{"formula": "Gd2CuO4", "sg": "I4/mmm", "case": "at 4 GPa", "xc": "DFT (PBEsol)", "volume [Å³/atom]": 12.2, "experiment": "Gd2CuO4 (I4/mmm) at ambient pressure: volume 12.75 Å³/atom (diffraction)"}
{"formula": "Te2 V1", "sg": "P-3m1", "xc": "r2SCAN+rVV10", "volume [Å³/atom]": 25.9, "experiment": "Te2 V1 (C2/m): volume 24.47 Å³/atom (diffraction)"}
{"formula": "Co1 Cu5 Pt6", "sg": "Immm", "xc": "DFT (PBEsol)", "volume [Å³/atom]": 13.2}
{"formula": "Ge1 Mn4 V3", "sg": "R-3m", "xc": "DFT (r2SCAN)", "remark": "doubtful", "volume [Å³/atom]": 13.6}
{"formula": "Mn1 O3 Sr1", "sg": "R-3c", "case": "spin polarisation off", "xc": "DFT (PBEsol)", "volume [Å³/atom]": 10.5, "experiment": "Mn1 O3 Sr1 (P63/mmc): volume 11.64 Å³/atom (diffraction)"}
{"formula": "C3H20Cl2N2O5Pt", "sg": "P-1", "case": "under 0.5 GPa", "xc": "rVV10", "volume [Å³/atom]": 8.8, "experiment": "C3H20Cl2N2O5Pt (P-1) at ambient pressure: volume 9.32 Å³/atom (150 K, diffraction)"}
{"formula": "Ag2 Te3", "sg": "Fdd2", "xc": "DFT (r2SCAN)", "volume [Å³/atom]": 31.1}
{"formula": "Co1 Ir1 Pt1 Ti1", "sg": "F-43m", "xc": "DFT (PBEsol)", "volume [Å³/atom]": 13.9}
{"formula": "Ge2 S2 Se1 Te1", "sg": "Pm", "case": "(100) in-plane biaxial strain of +1%", "xc": "r2SCAN+D3(BJ)", "volume [Å³/atom]": 23.2}
{"formula": "CsCl-type IrGa", "sg": "Pm-3m", "xc": "DFT (PBEsol)", "volume [Å³/atom]": 13.7, "experiment": "volume 13.55 Å³/atom (diffraction)"}
{"formula": "Ag2 Hg1 S1 Si1 Te3", "sg": "Cm", "xc": "MACE-MPA-0+D3(BJ) (machine-learned potential)", "volume [Å³/atom]": 28.7}
{"formula": "Mg4Zr4CuPd7", "sg": "Cm", "xc": "hybrid DFT (HSE06)", "volume [Å³/atom]": 17.7}
{"formula": "Cu2 Sc3 Si4", "sg": "C2/m", "xc": "DFT (r2SCAN)", "volume [Å³/atom]": 15.9}
{"formula": "CsNa2TaSe3O", "sg": "Cm", "case": "at 2 GPa", "xc": "hybrid DFT (HSE06)", "volume [Å³/atom]": 26.9}
{"formula": "As2 In3 Sb1", "sg": "P-3m1", "case": "-2.4% [0001] uniaxial strain", "xc": "DFT (PBEsol)", "volume [Å³/atom]": 24.1}
{"formula": "La1 Mg1 Pd1", "sg": "P-62m", "xc": "optPBE-vdW", "volume [Å³/atom]": 24.3}